According to DFT-LDA, the strontium titanium manganese oxide Sr2TiMnO6 [P4/mmm, no. 123] (remark: not the ground state) has a mean atomic volume of 11.0 Å³/atom.
According to PBE+D3(BJ), Nb3W5Se8S8 [P1, no. 1] has a mean atomic volume of 19.1 Å³/atom.
According to EAM (force field), the Fe-Co-Pt-Ni compound FeCoPtNi [Pm, no. 6] has a mean atomic volume of 11.8 Å³/atom.
At the PBEsol+D3(BJ) level, Bi2Sb2SeTe5 [P1, no. 1] shows a mean atomic volume of 31.0 Å³/atom.
At the MACE-MPA-0 (machine-learned potential) level, the sodium lithium phosphide NaLi5P2 [P3m1, no. 156] shows a mean atomic volume of 16.3 Å³/atom.
At the MS2 level, 3C-SiC [F-43m, no. 216] shows a mean atomic volume of 10.4 Å³/atom. As measured, SiC (F-43m) has a volume of 10.35 Å³/atom (diffraction).
At the DFT (PBEsol) level, the copper cadmium tin sulfide Cu2CdSnS4 [Fmm2, no. 42] shows a mean atomic volume of 20.8 Å³/atom.
At the PBE+D3(BJ) level, AlVSe2Te2 [Pm, no. 6] shows a mean atomic volume of 22.8 Å³/atom.
According to RPBE, CdHgTe2 [P-4m2] has a mean atomic volume of 38.3 Å³/atom.
According to rigid-ion Morse (force field), ScAlO3 [R3c] has a mean atomic volume of 10.0 Å³/atom. In the lab, ScAlO3 (Pnma) shows a volume of 9.30 Å³/atom (283 K, diffraction).
According to SevenNet-l3i5 (machine-learned potential), SnGe5N8 [Pm, no. 6] has a mean atomic volume of 13.4 Å³/atom.
At the PBE+D3 level, InGaAl4N6 [Cm] shows a mean atomic volume of 11.5 Å³/atom.